Computed values

At the PBE level, the (001) surface of Li2MnCoAs2 (P-4m2) (12.4 Å film) (remark: doubtful) shows a work function of 2.93 eV. According to r2SCAN, a film with its surfaces parallel to the (001) planes of NbC (around 9 Å in thickness) has a work function of 3.46 eV. At the r2SCAN+rVV10 level, a freestanding sheet of CdI2-type PtSe2 (3-layer-thick film) shows a work function of 4.84 eV. At the PBE level, the (11-20) face of TaNbC2 (R-3m) (slab thickness = 9.4 Å) shows a work function of 4.04 eV. At the LDA level, the (100) surface of Co2ZrSi2 (I4/mmm) (3.7 Å film) shows a work function of 4.86 eV. At the rev-vdW-DF2 level, a freestanding sheet of WMoTe4 (Pmn2_1) (2-layer-thick film) shows a work function of 4.69 eV. According to PBEsol, the (100) face of ZrTiGe2Si2 (C2) (slab thickness = 8.7 Å) has a work function of 4.11 eV. At the PBEsol level, the (10-10) face of ZrGe (P6_3/mmc) (slab thickness = 13.2 Å) shows a work function of 4.16 eV. According to rev-vdW-DF2, the (001) face of FeB-type TiSi (Pnma) (slab thickness = 7.4 Å) has a work function of 4.30 eV. At the PBEsol level, the (100) face of ZrTi4N5 (C2/m) (slab thickness = 8.8 Å) shows a work function of 3.85 eV. According to PBEsol, the (11-20) face of CoPdNi (P3m1) (slab thickness = 3.9 Å) has a work function of 4.70 eV. According to PBE+D3(BJ), a freestanding sheet of 3R-NbSe2 (1-layer) has a work function of 5.50 eV. In experiments on NbSe2 (P63/mmc), the work function is 5.9 eV. At the PBEsol level, the (110) surface of TiTaNbC3 (I4mm) (6.6 Å film) shows a work function of 3.63 eV. According to PBEsol, the (0001) face of 4H-Au (P6_3/mmc) (slab thickness = 16.7 Å) has a work function of 5.38 eV. As measured, Au (phase not stated) has a work function of 5.1 eV (clean surface in vacuum). According to AM05, the (110) surface of L10 FeNi (P4/mmm) (3.5 Å film) has a work function of 4.25 eV. According to PBEsol, a film with its surfaces parallel to the (110) planes of Hf2PtCu (ca. 9 Å thick, outermost copper exchanged for manganese) has a work function of 3.66 eV. According to LDA, the (110) face of Li2AgPb (F-43m) (slab thickness = 4.7 Å) has a work function of 4.01 eV. According to PBE, the (10-10) face of 3R-CuInO2 (slab thickness = 3.9 Å) has a work function of 5.53 eV. At the RPBE level, the (0001) face of ReRu3 (P6_3/mmc) (slab thickness = 8.7 Å) shows a work function of 4.48 eV. At the r2SCAN level, the (111) face of L12 TaCo3 (slab thickness = 10.4 Å) shows a work function of 5.01 eV. According to revPBE+D3(BJ), a freestanding sheet of CuSnO2 (P4mm) (2-layer-thick film) (remark: doubtful) has a work function of 4.65 eV. According to PBE, the (010) surface of ZrPtGe2 (Pmn21) (18.6 Å film) has a work function of 3.73 eV. At the PBE level, the (10-10) surface of Hf2TiCN2 (P-3m1) (8.3 Å film) shows a work function of 3.68 eV. At the PBE level, a sheet of VSe2 shows a work function of 5.00 eV.